Calculated properties

Task: estimate the PBEsol result for orthorhombic CuTa in Cmcm, No. 63.
Answer: formation enthalpy 0.1 eV atom⁻¹

Task: estimate the PBEsol result for orthorhombic GeNb₃C₃Sn in Pmm2, No. 25.
Answer: near-Fermi-level density of states (DOS, window half-width ≈ 0.2 eV) 0.378 states/eV per atom

Q: What does PBE+D3(BJ) give for orthorhombic InGa₂Sb₃ in Imm2, No. 44 (ε_biax = +1% in the (001) plane)?
A: The elastic strain energy is 1.256 meV atom⁻¹ and the average in-plane stress (tensile positive) is 0.648 GPa.

Q: What does r2SCAN give for cubic Li₂AuIn in F4̄3m, No. 216 (under 5 GPa)?
A: The V/N is 16 Å³/atom.
Experimentally, Li2AuIn (F-43m) at ambient pressure has a volume of 16.90 Å³/atom (diffraction).

Q: What does PET-OMat-S (machine-learned potential) give for Pt4GeSi3 in Pm (-2.4% uniaxial strain along [100])?
A: The V/N is 16 Å³/atom.

Task: estimate the LDA result for orthorhombic tridymite (SiO2) in C2221.
Answer: conduction-band effective mass 0.56 m_e
Experiment gives SiO2 (amorphous) an electron mass of 0.5 m_e (film, tunnelling effective mass, thermally grown thin oxide, Fowler-Nordheim tunnelling).

Task: estimate the SCAN result for Ba3ZrTi2O9 in P4mm.
Answer: V/N 13 Å³/atom

Q: What does r2SCAN give for YGa2 in P6/mmm (+3% uniaxial strain along [0001], other dimensions held)?
A: The nearest-neighbor distance averaged over all atoms is 2.678 Å.